Computed values

| formula | symmetry | case | functional | bulk modulus [GPa] | experimental value |
|---|---|---|---|---|---|
| WS3 | Pm-3m, cubic | - | r2SCAN meta-GGA | 103 | - |
| LiScC2 | P4/nmm, tetragonal | - | PET-OMat-S (machine-learned potential) | 98 | - |
| MgCu2-type Ni2Sc | - | - | DFT (PBEsol) | 159 | - |
| TlGaOSe | Pmm2 | - | MACE-MPA-0 (machine-learned potential) | 45 | - |
| Ta2B | P-3m1, trigonal | - | MACE-MPA-0 (machine-learned potential) | 276 | - |
| Cu3FeZr2 | R-3m, rhombohedral | - | PET-OMat-S (machine-learned potential) | 123 | - |
| B1 GeC | - | - | GFN1-xTB (tight binding) | 169 | - |
| Al5InP2As4 | Pmm2, orthorhombic | - | PET-OMat-S (machine-learned potential) | 68 | - |
| GaIn3Se2S2 | P3m1, trigonal | - | PET-MAD-S 1.6+D3(BJ) (machine-learned potential) | 31 | - |
| ScSb3SeTe5 | Pm, monoclinic | - | PET-OMat-S+D3(BJ) (machine-learned potential) | 34 | - |
| Hf2P2S | P-3m1 | - | DFT (PBEsol) | 72 | - |
| HgZn2SeTe2 | I-4m2, tetragonal | in the Cd2HgSeTe2 lattice | MACE-MPA-0 (machine-learned potential) | 24 | - |
| rock-salt HfN | - | - | revPBE | 261 | bulk modulus 260 GPa |
| perovskite-type Rh3YB | - | - | r2SCAN meta-GGA | 198 | - |
| Sr2RuNbO6 | P4/mmm | - | MACE-MPA-0 (machine-learned potential) | 153 | - |
| In2PAs | Pm, monoclinic | - | r2SCAN meta-GGA | 63 | - |
| AlB4N5 | R3m | - | PET-MAD-S 1.6 (machine-learned potential) | 311 | - |
| ScInN2 | P4/mmm, tetragonal | - | DFT (PBEsol) | 194 | - |
| TiMoN2 | P4/mmm, tetragonal | - | PET-OMat-S (machine-learned potential) | 280 | - |
| B4 MgSe | - | - | DFT (PBE) | 45 | MgSe (Fm-3m): bulk modulus 62.8 GPa (powder, energy-dispersive X-ray diffraction under pressure) |
| WHf | Cmmm, orthorhombic | - | PET-OMat-S (machine-learned potential) | 169 | - |
| SnGe | P-3m1, trigonal | - | WC | 49 | - |
| ZnMg2Cl6 | C2/m, monoclinic | - | MACE-MPA-0+D3(BJ) (machine-learned potential) | 31 | - |
| NaCl-type SnS | - | - | DFT (PBEsol) | 62 | SnS (Pnma): bulk modulus 36.6 GPa (synchrotron powder XRD under pressure) |
| LiSnTeSe | R3m | - | PET-OMat-S (machine-learned potential) | 33 | - |
| CuMgO2 | Cm, monoclinic | - | MACE-MPA-0 (machine-learned potential) | 119 | - |
| Ga3ScO6 | P-3m1, trigonal | - | MACE-MPA-0 (machine-learned potential) | 174 | - |
| Al4P3As | Pmm2, orthorhombic | - | GFN1-xTB (tight binding) | 70 | - |
| VScBa2N4 | P4mm, tetragonal | - | PET-OMAD-S (machine-learned potential) | 103 | - |
| Hg3SSeTe | P3m1 | - | SevenNet-0 (machine-learned potential) | 39 | - |
| TaSi2C3 | P3m1 | - | SevenNet-0 (machine-learned potential) | 207 | - |
| SnSe2 | P63mc | on the lattice of SnS2 | PBE+D3(BJ) | 67 | - |